Simulation summary

Formula & Symmetry & Case & observed & Theory & Remark & Result \\
\hline
cubic HgS$_4$Zn$_3$ & P$\bar{4}$3m, No. 215 & - & - & PBE+D3 & - & energy of mixing ΔE$_{mix}$ (reference states: HgS and ZnS, both in space group F$\bar{4}$3m) 17.57 meV/atom \\
trigonal BeO$_6$Zn$_5$ & P31m, No. 157 & - & - & LDA & - & hole effective mass m$_h$* harmonically averaged over directions 0.639 m0 \\
rhombohedral SSeW & R3m, No. 160 & ultrathin sheet, 2 layers & - & PBE+D3(BJ) & doubtful & CBM effective mass 0.68 m0 \\
trigonal Ge$_2$Si$_3$Sn & P3m1, No. 156 & (11$\bar{2}$0) face, 6.0 Å film, hydrogen-capped & - & GGA-PBEsol & - & calculated smallest valence-to-conduction band gap at the same k-point 1.385 eV \\
cubic C$_4$VZr$_3$ & Pm$\bar{3}$m, No. 221 & titanium-for-vanadium substitution, 1 in 4 & - & GGA-PBEsol & - & substitutional energy -1.62 eV \\
PbCdTe2 & P63mc & sheet, 1 layer & - & rVV10 & - & average nearest-neighbour interatomic distance 2.931 Å; z$_{max}$ − z$_{min}$ of the atomic positions 5.585 Å; a 4.566 Å \\
rock-salt CsCl & Fm-3m & neutral Cs vacancy, 32-atom cell & - & r²SCAN & doubtful & net magnetic moment of the simulation cell (spin only) 0.989 μB \\
monoclinic CuNi & C2/m, No. 12 & (110) face, 9.6 Å film & - & GGA-PBE & - & average nearest-neighbour interatomic distance 2.435 Å; distance between the top and bottom atomic planes of the slab 8.676 Å; closest atom–atom distance 2.367 Å \\
monoclinic CoGeNiSi & P2$_1$/m, No. 11 & (010) face, 8.1 Å film & - & GGA-PBE & - & specific surface energy 1.77 J m-2 \\
Hg2Zn3S4Se & Imm2 & - & - & GGA-PBEsol & - & calculated smallest valence-to-conduction band gap at the same k-point 0.427 eV \\
rhombohedral Al$_5$AsP$_4$ & R3m, No. 160 & neutral phosphorus-on-aluminum antisite (site 2 of 5), 70-atom cell, from the pure elements & - & MACE-MPA-0+D3(BJ) (machine-learned potential) & - & formation energy 1.96 eV \\
B2 CoGa & - & (110) face, 16.3 Å film & - & GGA-PBEsol & - & electronic density of states near the Fermi level (within about 0.2 eV) 0.616 states/eV per atom \\
Ge2Si & P3m1 & neutral Si-on-Ge antisite (next to 3 Ge and 1 Si), under +4.5% of biaxial strain in the (0001) plane ({111} on the underlying cubic axes), 24-atom cell, Ge-rich & - & GGA-PBEsol & - & formation energy -0.12 eV \\
2H ε-GaSe & - & ultrathin sheet, 2 layers & GaSe (phase not stated): electron affinity = 3.35 eV & LDA & - & conduction band minimum below the vacuum level 4.07 eV \\
monoclinic Ge$_2$SeSn$_2$Te$_3$ & Cm, No. 8 & - & - & MACE-MPA-0 (machine-learned potential) & - & atomic volume 29.7 Å³ per atom \\
cubic Ga$_4$P$_3$Sb & P$\bar{4}$3m, No. 215 & - & - & PBE+D3 & - & transverse elastic wave velocity in the polycrystal 3.124 km/s; elastic-constant Debye temperature T$_D$ 364.0 K \\
hexagonal CO$_3$Rb$_2$ & P6$_3$/mcm, No. 193 & (10$\bar{1}$1) face, 6.1 Å film & - & r²SCAN & - & average nearest-neighbour interatomic distance 1.774 Å; distance between the top and bottom atomic planes of the slab 6.654 Å; closest atom–atom distance 1.285 Å \\
orthorhombic CdO$_3$Zn$_2$ & Cmc2$_1$, No. 36 & neutral native cadmium interstitial, 24-atom cell, from the pure elements & - & r²SCAN & - & formation energy 3.36 eV \\
GeSi3C & Cm & - & - & SevenNet-l3i5 (machine-learned potential) & doubtful: it relaxed to a cell whose proportions differ from the given one's by over 8% & Hill-averaged shear modulus G$_H$ 41.46 GPa; E$_{VRH}$ 109.1 GPa \\
rhombohedral CGeSi$_2$ & R3m, No. 160 & (11$\bar{2}$0) face, 5.2 Å film & - & revPBE & doubtful: it includes the strain energy of another functional's geometry & specific surface energy 0.52 J m-2 \\
Bi2Sb2S3Te3 & - & P substituting for S (next to 3 Sb) in a sheet, 1 in 6 & - & HSE06 & doubtful & net magnetic moment of the simulation cell (spin only) 0.499 μB; largest single-site spin moment (m$_{max}$) 0.067 μB \\
β-HgS & F$\bar{4}$3m, No. 216 & (110) face, 16.7 Å film & HgS (phase not stated): ionisation energy = 5.9 eV (photoelectric threshold) & PBEsol+D3(BJ) & - & IP 5.62 eV \\
MgCdSn2O6 & R3 & neutral O interstitial, 40-atom cell, from the pure elements & - & LAK & doubtful: it includes the strain energy of another functional's geometry & formation energy 1.54 eV \\
β-BMn & - & (001) face, 4.1 Å film & - & vdW-DF-C09 & doubtful & magnetic moment per atom 0.50 Bohr magnetons per atom \\
RbH2PO4 & P21/m & - & RbH2PO4 (I-42d): formation enthalpy = -1562.9 kJ/mol (298 K) & AM05 & - & formation enthalpy -1.88 eV/atom \\
monoclinic Cd$_{12}$SSe$_9$Te$_2$ & Cm, No. 8 & - & - & PET-OMat-S (machine-learned potential) & - & bulk modulus 43 GPa \\
monoclinic InSe & - & ultrathin sheet, 1 layer & InSe (layered, R3m): electron affinity = 4.45 eV (few layers) & HSE06@PBE & - & conduction band minimum below the vacuum level 3.44 eV \\
elpasolite AgCl$_6$Cs$_2$Sb & - & - & - & GGA-PBEsol & - & calculated band gap 1.28 eV \\
hexagonal CaClF & P6$_3$/mmc, No. 194 & neutral calcium vacancy, 24-atom cell & - & RPBE & - & calculated largest spacing between adjacent energy levels near the Fermi level 5.901 eV; calculated HOMO-LUMO gap 0.000 eV \\
IrCuAl3 & P3m1 & (11-20) surface, 6.3 Å film & - & revPBE & doubtful: it includes the strain energy of another functional's geometry & specific surface energy 1.53 J m-2 \\
YNi2B2C & I4/mmm & (100) surface, 5.3 Å film & - & RPBE & - & E$_{vac}$ − E$_F$ 3.60 eV \\
cubic CsI & Fm$\bar{3}$m, No. 225 & (110) face, 16.7 Å film & CsI (Pm-3m): band gap = 6.14 eV (at 9 K, by three-photon spectroscopy, on a single crystal) & HSE06@PBE & - & calculated smallest valence-to-conduction band gap at the same k-point 4.330 eV \\